Magnéli phase Ti4O7 by r2SCAN+rVV10 → formation energy per atom -3.32 eV atom⁻¹; vs observed: formation enthalpy -3389.6 kJ/mol (298 K)
Pb2O3 (P21/c), at the r2SCAN geometry by QSGW → calculated band-gap energy 2.73 eV
rock-salt RbI (Fm-3m) by revPBE → calculated band-gap energy 3.88 eV; vs observed: band gap 6.1 eV (rocksalt)
anosovite-type Ta3N5 by DFT (r2SCAN) → formation energy per atom -1.27 eV atom⁻¹; vs observed: formation enthalpy -849.8 kJ/mol (powder, high-temperature oxide melt drop solution calorimetry)
Cd12Ge17B8O58 (P-4) by DFT-PBE → calculated band-gap energy 1.91 eV; vs observed: Cd12Ge17B8O58 (phase not stated): band gap 4.27 eV (powder)
seligmannite (CuPbAsS3) by SCAN → formation energy per atom -0.37 eV atom⁻¹
MoBr3 (Pmmn) by HSEsol → calculated band-gap energy 2.62 eV
CsCl-type TlI (Pm-3m) by PET-OMat, harmonic, on a structure that the potential relaxed and DFT didn't (remark: too near zero to be told from an imaginary frequency) → frequency of the q = 0 transverse optical mode 5.07 cm^-1; vs observed: zone-centre TO phonon 53 cm⁻¹ (CsCl type, infrared absorption)